Compound  Space group  System  Theory  Bulk modulus K [GPa]  experiment
Ge3C  R-3m, #166  -  GGA-PBEsol  93  -
Na2Be2SbAs  P-6m2  1 + 1 superlattice  PET-MAD-S 1.6 (machine-learned potential)  38  -
RhAl7  P4/mmm  -  HSE  112  -
YSrSi4  I-4m2, #119  -  GGA-PBEsol  72  -
MoNbTa2P4  Pmm2, #25  -  GGA-PBEsol  216  -
AgGeBi  P3m1, #156  -  GGA-PBEsol  68  -
zirconium germanate (ZrGeO4)  I4_1/a, #88  -  GGA-PBEsol  224  bulk modulus = 238 GPa (high-pressure angle-dispersive powder X-ray diffraction)
HfZr2Au3Ag3Zn3  Imm2  -  PET-OMat-S (machine-learned potential)  119  -